[HSE06+D3(BJ)] TaMo3Se6Te2 [Cm, no. 8] (remark: doubtful: it includes the strain energy of another functional's geometry): formation enthalpy = -0.64 eV atom⁻¹
[GGA-PBEsol] ZrMg2Ga [I4/mmm, no. 139]: formation enthalpy = -0.11 eV atom⁻¹
[HSE] Ta4Ir5P5 [I-4, no. 82]: formation enthalpy = -0.68 eV atom⁻¹
[HSE] Al7AsSb6 [I-4m2, no. 119]: formation enthalpy = -0.32 eV atom⁻¹
[r²SCAN] Li2PbSnS2Se2 [P-42m], P2 order with 67% unlike pairs: formation enthalpy = -0.91 eV atom⁻¹
[r²SCAN] Tl4CsH5 [R-3m]: formation enthalpy = 0.32 eV atom⁻¹
[HSE] Sc6In2ON [P4/mmm, no. 123] (remark: doubtful: it includes the strain energy of another functional's geometry): formation enthalpy = -1.39 eV atom⁻¹
[r²SCAN+SOC] Sr4In2Cu6Sn3Ge5 [Fmm2, no. 42] (remark: doubtful: it includes the strain energy of another functional's geometry): formation enthalpy = -0.36 eV atom⁻¹
[vdW-DF3-opt1] Cd4Mg3S2Se5 [R3m, no. 160]: formation enthalpy = -0.89 eV atom⁻¹
[HSE] Y2Hf3N4 [P-3m1]: formation enthalpy = -1.66 eV atom⁻¹
[r²SCAN] BaCaHf2O6 [P4/mmm, no. 123]: formation enthalpy = -3.67 eV atom⁻¹
[RPA@PBEsol] TiTaMoIr [F-43m, no. 216] (remark: doubtful: it includes the strain energy of another functional's geometry): formation enthalpy = -0.62 eV atom⁻¹
[HSE] Mn8C [Fm-3m, no. 225] (remark: doubtful): formation enthalpy = 0.31 eV atom⁻¹
[GGA-PBEsol] NiSn2 [Fmmm]: formation enthalpy = -0.21 eV atom⁻¹
[r²SCAN] Ca2RuIrO6 [C2/m] (remark: doubtful: the run may have ended in a false, metastable or unconverged electronic or spin state): formation enthalpy = -1.99 eV atom⁻¹
[rSCAN] HfIrSi [Pnma, no. 62] (remark: doubtful: it includes the strain energy of another functional's geometry): formation enthalpy = -1.18 eV atom⁻¹
[HSE] GeSe2 [P41212, no. 92]: formation enthalpy = -0.25 eV atom⁻¹; vs measured: GeSe2 (P21/c): formation enthalpy -102 kJ/mol, or -0.353 eV per atom (by combustion calorimetry in fluorine)
[LDA] Sr2RhH5 [I4mm, no. 107]: formation enthalpy = -0.82 eV atom⁻¹
[LDA] WHfS4 [P-6m2, no. 187]: formation enthalpy = -1.19 eV atom⁻¹
[r²SCAN+D3(BJ)] MgSnO2 [Imma, no. 74]: formation enthalpy = -1.93 eV atom⁻¹
[HSE06+D3(BJ)] RhSeSO8 [Cm, no. 8] (remark: doubtful: it includes the strain energy of another functional's geometry): formation enthalpy = -0.77 eV atom⁻¹
[GGA-PBEsol] LaSc3As4 [Cmmm, no. 65]: formation enthalpy = -1.38 eV atom⁻¹
[GGA-PBEsol] Bi2CN2O2 [P63/mmc, no. 194]: formation enthalpy = -0.55 eV atom⁻¹
[optPBE-vdW] LiTiCoSn [F-43m, no. 216]: formation enthalpy = -0.42 eV atom⁻¹